## F4Li2Mn in Pmn21
GGA-PBE results
calculated Eg: 2.88 eV

## Re2V in I4/mmm
GGA-PBE results
mean atomic volume: 14.3 Å3/atom

## Na4SiO4 in C2
a learned potential, on a structure that the potential relaxed and DFT didn't results
MLIP-relaxed volume (no DFT relaxation): 12.89 Å3/atom
MLIP formation energy (MLIP-relaxed structure, no DFT relaxation): -2.254 eV per atom
energy relative to competing phases from a machine-learning potential, on a geometry optimized with the potential but not with DFT: 126 meV/atom
measured: Na4SiO4 (P-1): volume 12.71 Å³/atom (diffraction), formation enthalpy -507.25 kcal/mol (298 K, crystalline, from the elements)

## Co4P in P213
r²SCAN results
mean atomic volume: 10.6 Å3/atom

## ScB3C in Pbam
r²SCAN results
formation energy: -0.28 eV per atom

## CeNi4Si in Cmmm
r²SCAN results
mean atomic volume: 13.5 Å3/atom

## Bi2O6PbTi in P21
r²SCAN results
magnetic moment: 0.00 μ_B/atom

## Fe2GeNi3O8 in R-3m
r²SCAN results
ρ: 5.76 g/cm3
signed distance to the hull of all other phases (positive above): 0 meV/atom
E_coh: 5.10 eV per atom

## HNaO in I4/m
GGA-PBE results
B0: 18 GPa

## Al4Mo in Im-3m
r²SCAN results
ρ: 3.34 g/cm3
E_coh: 4.05 eV per atom
measured: Al4Mo (Cm): density 4.287 g/cm³ (X-ray)

## FeGaMnS4 in I-4, transition: Curie
r²SCAN linear response, Monte Carlo results
TC from linear-response Jij: 562 K

## garnet-type Al2Ge3Mn3O12
r²SCAN+U results
calculated direct gap Eg^dir: 3.16 eV

## CsIO3 in R3m
r²SCAN+rVV10 results
ρ: 5.18 g/cm3
signed distance to the hull of all other phases (positive above): -89 meV/atom
E_coh: 3.25 eV per atom
measured: CsIO3 (phase not stated): density 4.85 g/cm³ (298 K)

## Cl4CsKRb2 in I4/mmm
r²SCAN+rVV10 results
formation energy: -2.27 eV per atom

## Cs2NiO3 in C2/m
r²SCAN+U results
magnetic moment: 0.00 μ_B/atom

## C3CaCuN6Sc in P63
r²SCANh results
mean atomic volume: 13.1 Å3/atom

## GdMgCu2 in Fm-3m
GGA-PBE results
magnetic moment: 0.00 μ_B/atom

## Tl2MnF6 in P-3m1
GGA-PBE results
magnetic moment: 0.00 μ_B/atom

## MnNi4O5 in C2/m
r²SCAN+U results
mean atomic volume: 9.5 Å3/atom

## CoNi2O4 spinel in Fd-3m
r²SCAN+U results
magnetic moment: 0.14 μ_B/atom

## AgNO in C2/m
r²SCAN+rVV10 results
magnetic moment: 0.00 μ_B/atom

## KTl3CrF5 in R-3m
r²SCAN+U results
magnetic moment: 0.00 μ_B/atom

## CaCo2O5Sr in P1
r²SCAN+U results
mean atomic volume: 12.6 Å3/atom

## Li3S4V in P-43m
the RPA on the volume (on PBEsol's orbitals) results
equilibrium volume V0 within the random phase approximation (RPA): 25.50 Å3/atom

## BeCl2 in I213
r²SCAN results
formation energy: -1.63 eV per atom
measured: BeCl2 (phase not stated): formation enthalpy -112.6 kcal/mol (298 K)

## InPt2S2Sb in P21
HSE results
calculated direct gap Eg^dir: 0.59 eV

## P2Sn2Sr in R-3m
GGA-PBE results
mean atomic volume: 26.8 Å3/atom

## ClH2Y in R-3m
r²SCAN+rVV10 results
ρ: 3.65 g/cm3
signed distance to the hull of all other phases (positive above): -19 meV/atom
E_coh: 4.03 eV per atom

## GaLiO2 in Pna21
G0W0 from r²SCAN results
offset of the lowest direct bandgap above the fundamental bandgap in one-shot GW before excitonic corrections: 0.00 eV

## La2CuNiO5 in C2/c
r²SCAN results
mean atomic volume: 12.8 Å3/atom

## MnO2 in P-3
r²SCAN+U results
mean atomic volume: 9.8 Å3/atom
measured: MnO2 (P42/mnm): volume 9.21 Å³/atom (diffraction)

## Tl2CoMnCl6 in P4/mmm
r²SCAN+U+rVV10 results
mean atomic volume: 23.9 Å3/atom